Computed values

At the r2SCAN level, Ca<sub>2</sub>Ni<sub>3</sub>PtSn<sub>4</sub> in P-4m2 shows an ε″ (interband, 3 eV) of 7.7 and an ε″ (interband, 5 eV) of 6.7. According to r2SCAN, SrSc<sub>2</sub>Se<sub>4</sub> in Pnma has a r²SCAN bandgap excluding SOC of 1.32 eV. According to r2SCAN, La<sub>3</sub>Rh<sub>7</sub>Au<sub>2</sub> in R-3m has an average atomic basin volume of lanthanum from Bader analysis of 19.9 Å3, an average atomic basin volume of rhodium from Bader analysis of 18.0 Å3 and an average atomic basin volume of gold from Bader analysis of 19.4 Å3. At the GW (G₀W₀@r²SCAN) level, BaSi4O9 in P-6c2 shows a calculated direct gap E<sub>g</sub>^dir of 7.87 eV, a quasiparticle renormalization factor Z at the VBM of 0.81, a quasiparticle renormalization factor Z at the CBM of 0.87, a calculated E<sub>g</sub>^SOC of 7.65 eV and a calculated smallest same-k valence-to-conduction gap with SOC of 7.87 eV. According to r²SCAN+rVV10, Pb<sub>5</sub>I<sub>2</sub>F<sub>8</sub> in R3m has an electron mass m* in the basal (ab) plane of 1.2 m0. At the HSE06 level, LiBiIn<sub>2</sub>O<sub>6</sub> in R3 shows a calculated band gap of 2.44 eV. According to r2SCAN, YScAu<sub>2</sub> in P4/mmm has a d<sub>NN</sub>(Sc–Au) of 2.91 Å and a d<sub>NN</sub>(Y–Au) of 3.13 Å. At the r2SCAN level, silver chromate in Fddd shows a C<sub>11</sub> of 89.7 GPa, a C<sub>12</sub> of 40.1 GPa, a C<sub>13</sub> of 98.0 GPa, a C<sub>22</sub> of 61.2 GPa, a C<sub>23</sub> of 34.8 GPa and a C<sub>33</sub> of 171 GPa. According to r2SCAN, LaIrAl<sub>2</sub> in R-3m has a per-atom electron population of the occupied Al(3p) states of 2.1 and a centroid of the occupied Al 3p PDOS (E<sub>F</sub> = 0) of -2.92 eV. At the r²SCAN+U level, RbK2UBr6 in #146 shows a depth of the other spin channel's band edge below the valence band maximum of 2.56 eV and an opposite-spin conduction band edge above the CBM of 0.12 eV. According to r²SCAN+U, MgNi<sub>2</sub>O<sub>4</sub> in I4<sub>1</sub>/a has a Pugh's ductility index (B/G) of 2.71, a compressional wave velocity of 7.33 km s⁻¹, a shear sound velocity of 3.64 km s⁻¹, an average sound velocity of 4.09 km s⁻¹, a Debye temperature of 567 K and a minimal lattice thermal conductivity (k<sub>min</sub>) of 1.8 W/m-K. According to r2SCAN, dicobalt boride in Fddd has a magnetic polarization J of 1.24 T and a Fermi-level spin polarization of -59 %. As measured, Co2B (I4/mcm) has a saturation moment per atom of 0.5222 μB (single crystal, easy-axis spontaneous magnetization from Arrott-Belov plots).